cubic tin nitride (I$\bar{4}$3d) was studied in MACE-MPA-0 (machine-learned potential), where its mean atomic volume equals 15.5 Å³ per atom. zinc-blende Sn$_{0.5}$Ge$_{0.5}$ was studied in TPSS, where its mean atomic volume equals 29.6 Å³ per atom. Within PET-OMat-S (machine-learned potential), monoclinic RuPt$_{5}$GeSi$_{5}$ (Pm) is found to have a mean atomic volume of 14.9 Å³ per atom. Within SevenNet-0+D3(BJ) (machine-learned potential), monoclinic NaMgHI$_{2}$ (P2/m) is found to have a mean atomic volume of 24.4 Å³ per atom. Within r2SCAN, rhombohedral SrCu$_{4}$As$_{2}$ (R$\bar{3}$m) is found to have a mean atomic volume of 16.9 Å³ per atom. In experiments on SrCu4As2 (R-3m), the volume is 17.08 Å³/atom (diffraction). Within PBEsol, Sr2HfZrN4 (C2/m) (+4.5% uniaxial strain along [100]) is found to have a mean atomic volume of 14.5 Å³ per atom. Within MACE-MPA-0 (machine-learned potential), orthorhombic Mg$_{3}$Sn$_{2}$O$_{7}$ (Cmc2$_{1}$) is found to have a mean atomic volume of 11.5 Å³ per atom. trigonal ordered SnS$_{1.5}$Se$_{0.5}$ (P3m1) (1.5 GPa) was studied in r²SCAN+D3(BJ), where its mean atomic volume equals 22.5 Å³ per atom. trigonal Cd$_{3}$Hg$_{3}$S$_{5}$Te (P3m1) was studied in PBEsol, where its mean atomic volume equals 26.6 Å³ per atom. trigonal ordered In$_{0.5}$Al$_{0.5}$N (P3m1) was studied in LDA, where its mean atomic volume equals 12.5 Å³ per atom. Within PBE, trigonal EuZn$_{2}$Sb$_{2}$ (P$\bar{3}$m1) (6 GPa) is found to have a mean atomic volume of 24.1 Å³ per atom. Within PW91, cubic Rb$_{2}$AuGaCl$_{6}$ (Fm$\bar{3}$m) is found to have a mean atomic volume of 27.1 Å³ per atom. Within PET-OMAD-S (machine-learned potential), cubic rubidium aluminate (Fd$\bar{3}$m) is found to have a mean atomic volume of 16.3 Å³ per atom. In the lab, it shows a volume of 15.47 Å³/atom (diffraction). 8H-zinc sulphide was studied in PBEsol, where its mean atomic volume equals 19.3 Å³ per atom. When it is measured, the volume is 19.71 Å³/atom (8-layer polytype, diffraction). Within PBE+D3(BJ), trigonal Ga$_{4}$TeSe$_{2}$S (P3m1) (P3m1 atomic arrangement with 0% mixed pairs) is found to have a mean atomic volume of 25.0 Å³ per atom. rhombohedral Ca$_{2}$SrP$_{2}$O$_{8}$ (R$\bar{3}$m) was studied in r²SCAN+rVV10, where its mean atomic volume equals 11.7 Å³ per atom. Within LAK, In5N2As3 (C2) (-1% biaxial strain in the (001) plane) is found to have a mean atomic volume of 23.2 Å³ per atom. PbRuO3 (Pm-3m) was studied in PBE, where its mean atomic volume equals 12.7 Å³ per atom. α-silicon nitride (biaxially strained by -3% in the (0001) plane) was studied in PET-OMAD-S+D3(BJ) (machine-learned potential), where its mean atomic volume equals 10.0 Å³ per atom. In experiments on unstrained Si3N4 (P31c), the volume is 10.49 Å³/atom (diffraction). HfSnS4 (P2/m) was studied in PET-MAD-S 1.6+D3(BJ) (machine-learned potential), where its mean atomic volume equals 22.7 Å³ per atom. NaCl-type scandium monosulfide was studied in LDA, where its mean atomic volume equals 16.6 Å³ per atom. In the lab, it shows a volume of 17.23 Å³/atom (diffraction). Within PBE+U, GdCrTeO6 (P-31c) is found to have a mean atomic volume of 13.0 Å³ per atom. Zn2SSe (Cm) (+1% biaxial strain in the (100) plane) was studied in MACE-MPA-0 (machine-learned potential), where its mean atomic volume equals 22.2 Å³ per atom. 33R-silicon carbide (-3% [1$\bar{1}$00] uniaxial strain) was studied in LDA, where its mean atomic volume equals 10.0 Å³ per atom. As measured, unstrained SiC (P3m1) has a volume of 10.33 Å³/atom (diffraction). Within PBEsol, trigonal NiZnGe$_{2}$ (P$\bar{3}$m1) is found to have a mean atomic volume of 15.5 Å³ per atom. TaNbC2 (P-6m2) was studied in PET-OMat-S (machine-learned potential), where its mean atomic volume equals 11.6 Å³ per atom. monoclinic Pb$_{2}$CGe (Cm) was studied in PET-MAD-S 1.6 (machine-learned potential), where its mean atomic volume equals 24.5 Å³ per atom. Within PBEsol, tetragonal Ba$_{6}$SiGeO$_{10}$ (I$\bar{4}$2m) (biaxially strained by -1% in the (110) plane) is found to have a mean atomic volume of 16.6 Å³ per atom. Within MACE-MPA-0 (machine-learned potential), WZrO4 (P4/mmm) is found to have a mean atomic volume of 11.0 Å³ per atom. hexagonal ScI$_{3}$O$_{9}$ (P6$_{3}$) was studied in r2SCAN (remark: doubtful: this method may have relaxed the cell to another structure than the given one), where its mean atomic volume equals 16.0 Å³ per atom. As measured, ScI3O9 (R-3) has a volume of 14.67 Å³/atom (diffraction). Within r2SCAN, monoclinic BaSb$_{2}$ (P2$_{1}$/m) is found to have a mean atomic volume of 36.2 Å³ per atom. monoclinic Pb$_{2}$Sn$_{4}$Se$_{3}$Te$_{3}$ (P2/m) (biaxially strained by -3.6% in the (001) plane) was studied in LDA, where its mean atomic volume equals 27.5 Å³ per atom.